Computed values

In3Na5O4 in P2 by SevenNet-l3i5 (machine-learned potential) (remark: without LO-TO splitting) → highest optical phonon frequency at Γ 558 cm⁻¹
Ge3Si5Ti8 in Pm by MACE-MPA-0 (machine-learned potential) (remark: without LO-TO splitting) → highest optical phonon frequency at Γ 372 cm⁻¹
Bi2Cl3P3Sb2 in Cm by PET-OMAD-S (machine-learned potential) (remark: without LO-TO splitting) → highest optical phonon frequency at Γ 427 cm⁻¹
Cd7S3Se2Te2 in Imm2 by SevenNet-l3i5 (machine-learned potential) (remark: without LO-TO splitting) → highest optical phonon frequency at Γ 262 cm⁻¹
cubic cadmium sulfide in F-43m, -1% [111] uniaxial strain by Stillinger-Weber (force field) (remark: without LO-TO splitting) → highest optical phonon frequency at Γ 385 cm⁻¹ [expt.: CdS (F-43m): highest zone-centre phonon = 246 cm⁻¹ (film, 4.1 nm, 100 K, in situ resonant Raman)]
S3SeSnTi in P3m1, biaxially strained by +0.8% in the (0001) plane by PBE+D3(BJ) (remark: without LO-TO splitting) → highest optical phonon frequency at Γ 359 cm⁻¹
B2CsMn2 in I4/mmm by MACE-MPA-0 (machine-learned potential) (remark: without LO-TO splitting) → highest optical phonon frequency at Γ 599 cm⁻¹
AlB2-type tantalum diboride by PET-MAD-S 1.6 (machine-learned potential) (remark: without LO-TO splitting) → highest optical phonon frequency at Γ 829 cm⁻¹